1. FeCo2Ge3 (space group Pmma): r²SCAN largest site-resolved magnetic moment 2.21 Bohr magnetons, magnetic polarization J 0.00 T, Fermi-level spin polarization magnitude 0.00 %, E(lowest non-FM order) − E(FM) -42 meV per magnetic atom
2. CoTiO3 (space group R-3): HSE largest site-resolved magnetic moment 2.60 Bohr magnetons, magnetic polarization J 0.00 T, E(lowest non-FM order) − E(FM) -3 meV per magnetic atom [observed: ordered moment = 3.08 μB (for Co, at 1.5 K, by neutron diffraction, on a powder)]
3. Ca₁₆CrSi₇O₃₂ (space group P1): r²SCAN (remark: the magnetic order is undecided) largest site-resolved magnetic moment 1.42 Bohr magnetons, magnetic polarization J 0.03 T, E(lowest non-FM order) − E(FM) 0.0 meV per magnetic atom
4. La15LuCu16O48 (space group R3): r²SCAN+U largest site-resolved magnetic moment 0.80 Bohr magnetons, magnetic polarization J 0.00 T